First-principles data

- InBr (indium bromide) (space group Cmcm): HSEsol calculated largest energy gap near the Fermi level 1.801 eV, calculated HOMO-LUMO gap 1.801 eV; vs lab value: band gap 2.13 eV (single crystal, 2 K, wavelength-modulated absorption)
- CaCdC2O6 (space group R-3): DFT-PBEsol density 3.823 g/cm3, ⟨dNN⟩ 1.500 Å, lattice parameter along the a axis 4.987 Å, c-axis length 16.49 Å, average distance d_avg from Ca to the 6 nearest atoms 2.342 Å, average distance d_avg from Cd to the 6 nearest atoms 2.305 Å
- W2Mo5 (space group C2/m), (001) surface, 10.3 Å film: DFT-PBEsol ⟨dNN⟩ 2.609 Å, film thickness measured between the outermost atomic centers 9.210 Å, minimum interatomic distance 2.552 Å
- CoAgCu (space group I4mm), (110) surface, 3.7 Å film: DFT (LDA) ⟨dNN⟩ 2.376 Å, film thickness measured between the outermost atomic centers 2.138 Å, minimum interatomic distance 2.247 Å
- Cd2AlIn3O8 (cadmium aluminum indium oxide) (space group R-3m): MACE-MPA-0 (machine-learned potential) V/N 13.5 Å3/atom
- 4H-CdI2, 2D sheet, 2 layers: HSE06@PBE valence band maximum below the vacuum level 6.83 eV
- Zr4Ni7Ge6 (space group Im-3m): DFT-PBEsol density of states within about 0.4 eV of the Fermi energy 0.776 states/eV per atom
- AgReO4 (silver rhenium oxide) (space group I41/a), (001) slab, 5.7 Å film: DFT-PBEsol surface energy σ 0.21 J/m2
- InY2AlN4 (indium yttrium aluminum nitride) (space group P3m1): DFT-PBEsol lattice parameter along the a axis 3.597 Å, c-axis length 10.98 Å, density 5.070 g/cm3, ⟨dNN⟩ 2.084 Å, minimum interatomic distance 1.845 Å
- TiNbSi2 (titanium niobium silicide) (space group Immm), (010) slab, 4.5 Å film: SevenNet-l3i5 (machine-learned potential) surface energy σ 1.24 J/m2
- Na2SbNbO6 (space group R-3): MACE-MPA-0 (machine-learned potential) V/N 12.1 Å3/atom
- Sn3SSe5 (space group R3), sheet, 2 layers: PBE+rVV10L (remark: doubtful) E_vac − E_CBM 5.36 eV
- TiIrO3 (space group R3c): DFT-PBE density 8.733 g/cm3, ⟨dNN⟩ 1.995 Å, lattice parameter along the a axis 5.003 Å, c-axis length 15.16 Å, average distance d_avg from Ir to the 6 nearest atoms 2.113 Å
- SiGeO4 (space group P63mc): DFT (LDA) V/N 18.9 Å3/atom
- Ta2V3Si (space group P63/mmc), (10-10) surface, 4.3 Å film: DFT-PBE density of states within about 0.2 eV of the Fermi energy 1.538 states/eV per atom
- HfZrSi2O8 (space group I-4m2), Al_Si defect (site 1 of 2), 1 in 6: DFT-PBE (remark: doubtful) substitution energy 2.59 eV
- alpha-Ga, (100) slab, 9.1 Å film: PET-OMAD-S (machine-learned potential) surface energy σ 0.59 J/m2; vs lab value: Ga (Cmce): mean surface energy 0.77 J/m² (293 K)
- CaBe2CS (space group P3m1), (11-20) slab, 3.4 Å film: DFT-PBE E_vac − E_CBM 1.74 eV
- intermetallic PtNiGa2 (space group P4/mmm), (110) slab, 4.2 Å film: DFT-PBEsol surface energy σ 1.05 J/m2
- Zn6TeS2Se3 (space group C2): PBE0@PBE calculated Eg 3.10 eV
- Pt3TeSe5 (space group Cm), neutral Te_Se defect (site 3 of 5), 27-atom cell, from the pure elements: PBE+D3(BJ) formation energy E_f 0.19 eV
- InGaSe2 (indium gallium selenide) (space group P-6m2), Zn_In defect, 1 in 8: DFT-PBEsol (remark: doubtful: it includes the strain energy of another functional's geometry) substitution energy 0.53 eV
- TiGeSi (space group C2/c), (010) slab, 16.7 Å film: DFT-PBEsol surface energy σ 1.72 J/m2
- Al2AsP (space group P-4m2), neutral As_P defect, 32-atom cell, from the pure elements: MACE-MPA-0 (machine-learned potential) formation energy E_f 0.29 eV
- GeSb2STe3 (space group R3m), 2D sheet, 1 layer: DFT (LDA) cleavage energy 0.40 J/m2
- Al3Ga2P3As2 (space group Cm), neutral Al vacancy (next to 4 As), 30-atom cell: DFT-PBEsol (remark: doubtful) total spin moment per cell 0.237 μ_B, maximum atom-resolved spin moment 0.033 μ_B
- Ga3PAsSb (space group P3m1): DFT-PBEsol elastic constant C33 136.9 GPa, elastic constant C44 34.91 GPa
- chalcopyrite LiGaTe2 (space group I-42d), Ge_Ga defect, 1 in 10: DFT (LDA) total spin moment per cell 0.968 μ_B, maximum atom-resolved spin moment 0.124 μ_B
- CdSiMoO6 (space group P312): DFT-PBEsol calculated largest energy gap near the Fermi level 1.756 eV, calculated HOMO-LUMO gap 1.756 eV
- tolbachite (CuCl2) (space group C2/m), sheet, 3 layers: MACE-MPA-0+D3(BJ) (machine-learned potential) cleavage energy 0.19 J/m2
- YSc2In3N6 (yttrium scandium indium nitride) (space group P3m1), neutral N_i defect, 36-atom cell: DFT-PBEsol (remark: doubtful: the moment doesn't fit the electron count, so bands are partly filled on this k-mesh) total spin moment per cell 0.846 μ_B, maximum atom-resolved spin moment 0.173 μ_B
- CsCl-type CsI, (110) slab, 16.5 Å film: DFT-PBEsol calculated min. direct gap 3.285 eV; vs lab value: bulk CsI (Pm-3m): band gap 6.2 eV